DFT results

Calculations on Mg6O4SeS (P-3m1) with WC yield a DOS within ~0.4 eV of E$_{F}$ of 0.045 states/eV per atom.

With MACE-MPA-0 (machine-learned potential), we obtain for InAl$_{2}$As$_{3}$ (P3m1, no. 156) an elastic stiffness coefficient c$_{44}$ of 23.40 GPa, a Poisson's ratio ν$_{H}$ in the Hill approximation of 0.320, an estimated Vickers hardness (empirical correlation) of 4.155 GPa, an aggregate compressional wave velocity V$_{P}$ of 4.902 km/s, a speed of sound (shear waves, polycrystal) of 2.523 km/s and a Debye temperature from elastic wave velocities of 286.9 K.

With DFT-PBE, we obtain for ZrPtSi (F-43m, no. 216) ((001) in-plane biaxial strain of -1%) (remark: without LO-TO splitting) a top zone-centre optical mode of 266 1/cm.

With DFT-PBE, we obtain for Ba$_{2}$TiTaO$_{6}$ (P4/mmm, no. 123) a bulk modulus K of 164 GPa.

Calculations on TiVSi$_{2}$ (Pmmm, no. 47) with DFT-r2SCAN yield a DOS within ~0.2 eV of E$_{F}$ of 0.643 states/eV per atom, an average Fermi velocity of 3.976 10⁵ m/s, a Hill shear modulus of 64.96 GPa, an E$_{Hill}$ of 171.1 GPa, a Poisson's ratio ν$_{H}$ in the Hill approximation of 0.317 and an aggregate compressional wave velocity V$_{P}$ of 7.146 km/s.

Calculations on α-quartz SiO$_{2}$ (P3$_{2}$21, no. 154) with WC yield a mean atomic volume of 12.0 Å^3/atom. Measurements on SiO2 (P3221) find a volume of 12.62 Å³/atom (diffraction).

With DFT-PBE, we obtain for PtNiSi2 (Pmc21) (+2.4% biaxial strain in the (010) plane) a mean atomic volume of 14.2 Å^3/atom.

With DFT-r2SCAN, we obtain for Ni2SeS (P-6m2) (remark: without LO-TO splitting) a top zone-centre optical mode of 243 1/cm.

Calculations on bcc In with MACE-MPA-0 (machine-learned potential) yield an elastic stiffness coefficient c$_{11}$ of 32.28 GPa, an elastic stiffness coefficient c$_{12}$ of 33.84 GPa and an elastic stiffness coefficient c$_{44}$ of 6.01 GPa.

Calculations on TiGeO$_{4}$ (P2$_{1}$/c, no. 14) (cell parameters taken from SnGeO$_{4}$) with DFT-PBEsol yield a harmonic average of the effective mass of holes over crystal directions of 1.899 m_e.

With rev-vdW-DF2, we obtain for LiSbO$_{2}$ (P4mm, no. 99) ([110] axis strained uniaxially by +1.6%) a mean atomic volume of 14.6 Å^3/atom.

Calculations on Mg$_{2}$LaTaN$_{4}$ (I-4m2, no. 119) with DFT-PBEsol yield an electron band mass of 0.23 m_e.

With DFT-PBEsol, we obtain for a sheet of CdCl2 an ionization potential (IP) of 7.90 eV.

With DFT (LDA), we obtain for LiBSe$_{2}$ (P3m1, no. 156) ((0001) in-plane biaxial strain of +3%) (remark: without LO-TO splitting) a top zone-centre optical mode of 766 1/cm.

With DFT-PBE, we obtain for L10 NiFe (P4/mmm) (-0.5% biaxial strain in the (001) plane) (remark: without LO-TO splitting) a top zone-centre optical mode of 286 1/cm.

With SevenNet-l3i5 (machine-learned potential), we obtain for Ge2Sb2Te5 (Cm) (+2% biaxial strain in the (001) plane, other dimensions held) an energy difference ΔE with respect to the unstrained lattice of 5.977 meV per atom and an avg. in-plane stress (+ = tension) of 1.400 GPa.